Calculated properties

[vdW-DF] rocksalt AgCl, -1.5% biaxial strain in the (110) plane: volume = 23.9 Å³ per atom [measured: unstrained AgCl (Fm-3m): volume 21.33 Å³/atom (diffraction)]
[DFT-HSE06] CuAsBr₄ (space group C2/m): calculated band gap = 1.47 eV
[r2SCAN+rVV10] AlCo₄Ti (space group F4̄3m) (remark: doubtful: it includes the strain energy of another functional's geometry): formation energy = -0.15 eV per atom
[DFT (LDA)] Ti₃S₂Se₄, sheet: density of states within about 0.2 eV of the Fermi level = 0.283 states/eV per atom
[DFT-PBE] ordered Mg₀.₅Zn₀.₅O (space group P4̄m2), +3% shear strain between [100] and [001]: mean distance to the nearest neighbour = 1.987 Å, shortest distance from Mg to its first shell of neighbours = 1.979 Å, longest distance from Mg to its first shell of neighbours = 1.991 Å
[DFT-HSE06] Mg₂AsI (space group R3m): calculated band gap = 1.47 eV
[DFT-PBE] Fe5Pt3Ni2 (space group P4/mmm), +1.5% uniaxial strain along [100], other dimensions held: net magnetic moment = 1.66 μB per atom
[DFT-PBEsol] CoCuPt (space group F4̄3m): density = 12.31 g/cm³, mean distance to the nearest neighbour = 2.405 Å, lattice constant a = 5.554 Å, mean distance from the Co site to its 4 nearest neighbours = 2.405 Å